With r2SCANh, we obtain for monoclinic HfO32Sn3Ti12 [C2] an E_form of -3.09 eV/atom. With r2SCAN+rVV10, we obtain for a (1 0 2)-oriented orthorhombic AsErTe surface [Pnma] (remark: may be polar) a specific surface energy of 0.92 J/m2. Calculations on monoclinic CaGeO5Ti [C2/c] with hybrid DFT (HSE06) yield a magnetic moment per atom of 0.00 μB per atom. Calculations on hexagonal La4MgO13Si3 [P63] with DFT (r2SCAN) yield a density of 5.23 g cm⁻³, an energy relative to the most stable decomposition products of -4 meV per atom and an atomisation energy per atom of 6.75 eV/atom. With DFT (r2SCAN), we obtain for a (2 0 1)-oriented orthorhombic Nd3Te2 surface [Pnma] an E_vac − E_F of 3.04 eV. Calculations on monoclinic AgGa16O32Sn7 [Cm] with DFT (r2SCAN) yield a volume of 14.6 Å^3/atom. With r2SCAN, against HSE06's band edges, we obtain for an Ir(Cu) center in monoclinic Cu2GeS3TeZn [Cm] an E_C − E_D of 0.54 eV, an acceptor charge transition level referenced to the VBM of 0.85 eV, a deepest defect level measured from the nearest band edge of 0.54 eV, a defect emission peak energy of 0.43 eV and a classical capture barrier of 0.28 eV. Calculations on orthorhombic MgGeN2 [Pna21] with DD-RSH-CAM with spin-orbit coupling yield a theoretical electronic band gap of 4.85 eV. Experiment gives MgGeN2 (Pna21) a band gap of 4.28 eV (film, optical transmittance). Calculations on tetragonal Cu2O6Sr3 [I4/mmm] with DFT (r2SCAN) yield a largest site-resolved magnetic moment of 0.68 Bohr magnetons, a J_s of 0.00 T, a magnitude of the spin polarization at the Fermi level of 0.00 % and a magnetic energy difference ΔE = E_other − E_FM (lowest-energy other order) of -39 meV per magnetic atom. With DFT (r2SCAN), we obtain for tetragonal Ba4F6O [P42/nmc] an E_form of -3.90 eV/atom. With DFT (r2SCAN), we obtain for tetragonal Au4Mg2Sr [I4/mmm] a volume of 20.5 Å^3/atom. Calculations on a (0 2 1)-oriented orthorhombic Al3La2Pd4 surface [Cmce] with DFT (r2SCAN) yield an E_vac − E_F of 3.07 eV. Calculations on tetragonal Bi3Cl2O4Tl [P4/mmm] with r2SCAN+rVV10 yield a magnetic moment per atom of 0.00 μB per atom. Calculations on rhombohedral InSbSeZn [R3m] with r2SCAN+rVV10 yield a magnetic moment per atom of 0.00 μB per atom. Calculations on monoclinic KNa3O5W [C2/m] with r2SCAN+rVV10 yield a B_0 of 58 GPa. With r2SCANh, we obtain for orthorhombic AsPdTb [Pnma] a density of 9.80 g cm⁻³ and an energy relative to the most stable decomposition products of -22 meV per atom.